K3PdH5 (P4/mbm): theory against experiment

Volume: calculated: r²SCAN 17.34 Å³/atom; GGA-PBE 18.03 Å³/atom | experiment: 17.83 Å³/atom (diffraction)
Lattice constant c: calculated: r²SCAN 5.787 Å; HSE 5.819 Å | experiment: 5.811 Å (diffraction)
Lattice constant a: calculated: r²SCAN 7.345 Å; HSE 7.407 Å | experiment: 7.432 Å (diffraction)